crystal  space group  case  method  remark  result  lab value
hexagonal SrPdP  P6₃/mmc  -  r2SCAN, from the Fermi surface  -  ⟨ω_p⟩ 4.80 eV  -
cubic TaZn₂  Fd3̄m  element: Zn  PBEsol, harmonic  -  softest optical mode frequency at q = 0 in GGA-PBEsol (negative if unstable) 100 cm⁻¹; highest Γ-point phonon frequency without LO-TO splitting (PBEsol) 342 cm⁻¹; PBEsol frequency of the softest cell-doubling mode (negative values denote imaginary modes) 98 cm⁻¹; most negative phonon frequency (PBEsol, 0 if no imaginary modes) 0 cm⁻¹; ω_max (PBEsol phonons) 342 cm⁻¹; PBEsol mean phonon frequency ⟨ω⟩ 164 cm⁻¹  -
Fe3PtN  Pm-3m  double counting: fixed, kelvin: 600  PBEsol+DMFT at 600 K with a fixed double counting, paramagnetic  -  calculated paramagnetic-phase band gap from dynamical mean-field theory 0.0 eV; m*/m_DFT from DMFT 4.4; DMFT Sommerfeld coefficient C_el/T per formula unit 93.4 mJ/(mol K²); largest PM-state long-lived site magnetic moment along one axis calculated with DMFT 2.0 Bohr magnetons; largest unscreened (instantaneous) local moment along one axis within DMFT 2.51 Bohr magnetons  -
monoclinic NaAlF₄  P2₁/m  -  a learned potential, harmonic, on a structure that the potential relaxed and DFT didn't  -  wavenumber of the lowest-lying q = 0 optical phonon computed with an ML potential (negative for an unstable mode) 49 cm⁻¹; MLIP highest zone-center phonon frequency without the non-analytical correction 722 cm⁻¹; MLIP-predicted frequency of the softest cell-doubling mode (negative for an unstable mode) 38 cm⁻¹; maximum phonon frequency (machine-learning potential) 812 cm⁻¹; ⟨ω_ph⟩ (ML potential) 332 cm⁻¹; first phononic band gap edge ratio from a machine-learned interatomic potential (upper/lower, 1 when there is no gap) 1  -
monoclinic KNa₂PO₄  P2₁/m  -  r2SCAN+rVV10  -  magnetic moment 0.00 μ_B/atom  -
tetragonal AgBTe₂  I4̄2d  -  r2SCAN+rVV10  without LO-TO splitting  ω_max(Γ) 524 cm⁻¹  -
monoclinic CrSiP  C2/m  -  r2SCAN  -  density 4.72 g/cm^3; signed distance to the hull of all other phases (positive above) 192 meV atom⁻¹; cohesive energy (E_coh) 4.04 eV atom⁻¹; density of states at the Fermi energy 0.34 per eV per atom  -
KCu2S2  I4/mmm  -  rev-vdW-DF2  -  density 4.04 g/cm^3; signed distance to the hull of all other phases (positive above) -11 meV atom⁻¹; density of states at the Fermi energy 0.62 per eV per atom  -
alpha-Li₃N  -  -  HSE06  -  average volume per atom 10.7 A^3/atom  volume 11.36 Å³/atom (diffraction)
monoclinic Li₃NH(NH₂)  Pm  -  HSE06  -  calculated E_gap 3.35 eV  -
tetragonal Hf₃Ir  I4̄2m  -  r2SCAN  -  signed spin polarisation of the current (majority +, minority −) -2 %; ħω_p (minimum over directions) 1.50 eV; largest principal plasma frequency 2.16 eV; ρλ figure of merit 27.1 10⁻¹⁶ Ω m²; ρ_0λ along the optimal transport axis 18.5 10⁻¹⁶ Ω m²; ρλ along the worst axis 35.5 10⁻¹⁶ Ω m²  -
VFeSb  F-43m  -  r2SCAN  -  density 7.56 g/cm^3; signed distance to the hull of all other phases (positive above) 58 meV atom⁻¹; cohesive energy (E_coh) 4.09 eV atom⁻¹; density of states at the Fermi energy 0.22 per eV per atom  -
tetragonal NaLiS  P4/nmm  -  r2SCAN+rVV10  -  average volume per atom 17.2 A^3/atom  -
orthorhombic K₅NaO₂Cl₂  Amm2  -  r2SCAN+rVV10  -  E_f -1.64 eV atom⁻¹  -
orthorhombic Ca₂ZnGa₂  Cmcm  -  r2SCAN, from the optical spectrum  -  plasma frequency ω_p of the free electrons 4.38 eV  -
rhombohedral In₆MoO₁₂  R3̄  temperature: 300  r2SCAN  -  proportion of heat-carrying phonon scattering due to four-phonon interactions in an r2SCAN BTE calculation at room temperature 11 %  -
orthorhombic AlSI  Pca2₁  -  r2SCAN+rVV10  -  magnetic moment 0.00 μ_B/atom  -
rhombohedral Na₃AsS₄  R3c  -  r2SCAN  -  average volume per atom 22.0 A^3/atom  -
orthorhombic Li₂MgBr₄  Pmn2₁  -  r2SCAN  without LO-TO splitting  ω_max(Γ) 338 cm⁻¹  -
tetragonal Hf₂Si  I4/mcm  -  r2SCAN  -  average volume per atom 18.5 A^3/atom  -
ScO(OH)  R3m  -  r2SCAN+rVV10  -  E_f -2.82 eV atom⁻¹  ScO(OH) (orthorhombic): formation enthalpy -1093.3 kJ/mol (298 K)
FeOCl-type TiNBr  -  -  HSE06  -  calculated E_gap 1.60 eV  -
tetragonal K₂TeCl₄  I4/mmm  -  r2SCAN  -  magnetic moment 0.00 μ_B/atom  -
cubic K₂Sn₂O₃  -  -  r2SCAN+rVV10  -  minimum optical vibrational frequency 81 cm⁻¹; maximum zone-center phonon frequency with LO-TO splitting 706 cm⁻¹; in-phase vibration frequency of K and its periodic replicas 139 cm⁻¹  -